rhombohedral K₂Mg(CO₃)₂ (dipotassium magnesium dicarbonate) (R3̄m); r²SCAN; bulk modulus: 64 GPa; vs experiment: bulk modulus 57 GPa (single crystal, synchrotron single-crystal XRD in a diamond-anvil cell)
tetragonal CaCo₂P₂ (I4/mmm), without spin polarization; r²SCAN; volume: 13.8 Å³/atom
Mo3AlSi5 (I4mm), no spin; r²SCAN; bulk modulus: 207 GPa
Cs3AsCl6 (R-3c); r2SCAN+rVV10; net magnetic moment: 0.00 μB/atom
rhombohedral V₃Re₂Os₂Al (R3̄m); r²SCAN; bulk modulus: 295 GPa
CsBaNb2S6 (P-3m1); r²SCAN; net magnetic moment: 0.00 μB/atom
monoclinic Eu₂Ti₂O₇ (C2/m); the Hubbard-I limit (on PBEsol, with multiplets scaled to measurement); charge-transfer energy from the filled bands to the 4f shell: 3.48 eV; valence of the lanthanide in the Hubbard-I limit: 3
tetragonal ReCoOs₂Ir₄ (P4/nmm); r²SCAN; largest atomic moment: 1.68 μB; magnetisation: 0.00 T; size of the spin polarisation at Fermi level: 0.0 %; lead of parallel spins over the best other order: -17 meV per magnetic atom
monoclinic Ni₂Fe₃F₁₀ (C2/m); HSE06; band gap by HSE06: 3.10 eV
Cs6NaSbTe (P-6); PBE; net magnetic moment: 0.00 μB/atom
trigonal Cs₂LaTe₂Cl (P3̄m1); r2SCAN+rVV10; volume: 42.3 Å³/atom
Pt3Al (Pm-3m); r²SCAN; net magnetic moment: 0.00 μB/atom